DFT results

| crystal | symmetry | system | theory | remark | calculated band gap [eV] | experimental value |
|---|---|---|---|---|---|---|
| TeI | - | sheet, -1.5% biaxial strain in its plane | HSE06@PBE | - | 1.50 | - |
| NbRu | P4/mmm | - | PBE+rVV10L | - | 0.00 | - |
| GeBiSbSe4 | - | 2D sheet, biaxial strain ε_∥ = -1.2% | HSE06 | - | 0.40 | - |
| TiO2 | P6_222 | under +4.5% shear between [1-100] and [11-20] | HSE06 | - | 5.06 | unstrained TiO2 (phase not stated): band gap = 3.2 eV (pure) |
| Hf2Si2PI | P4mm | -2% uniaxial strain along [001] | PBEsol | - | 0.00 | - |
| Zr3WRu2Si3 | Amm2 | +1.5% biaxial strain in the (001) plane | PBE | - | 0.00 | - |
| LiSbSe2 | Cm | (001)-plane biaxial strain: +3% | GW (G₀W₀@PBE) | doubtful: the step to a band edge, which was taken from another method's bands, may not hold here | 0.33 | - |
| α-Si3N4 | - | (0001)-plane biaxial strain: +1.6% | LDA | - | 4.25 | unstrained Si3N4 (P31c): optical gap = 5.6 eV (powder, diffuse reflectance edge) |